crystal; space group; system; functional; remark; result; experiment
InGaSb2; Cm; Ga-site Pb (6-fold site), 1 in 8; DFT-PBEsol; -; substitution energy 0.1 eV; -
FeB-type hafnium monosilicide; -; (010) surface plane, 7.6 Å film; DFT-PBE; -; "mean distance to the nearest neighbour 2.548 Å; distance between the film's outermost nuclei 5.845 Å; shortest distance between two atoms 2.417 Å"; -
HfPtSi; Pnma; (001) surface plane, 7.5 Å film; MACE-MPA-0 (machine-learned potential); -; surface energy 2.1 J/m2; -
MgZnO2; Cm; Mg-site La (site 2 of 3), 1 in 6; PBEsol+D3(BJ); doubtful: it includes the strain energy of another functional's geometry; substitution energy 0.5 eV; -
InAlO3; R32; neutral Al vacancy defect, 40-atom cell, from the pure elements; SevenNet-0 (machine-learned potential); -; formation energy 10.9 eV; -
CdTe (cadmium(II) telluride); -; (110) surface plane, 13.6 Å film; revPBE+D3; doubtful: it includes the strain energy of another functional's geometry; surface energy 0.4 J/m2; -
GaS (gallium monosulfide); P63mc; -; SevenNet-l3i5+D3(BJ) (machine-learned potential); -; volume 21 Å³/atom; GaS (P63/mmc): volume 21.57 Å³/atom (diffraction)
alpha-cristobalite silicon dioxide; P41212; (100) surface plane, 5.0 Å film; DFT-PBE; -; ionization potential 8.5 eV; SiO2 (amorphous): ionisation energy 9.4 eV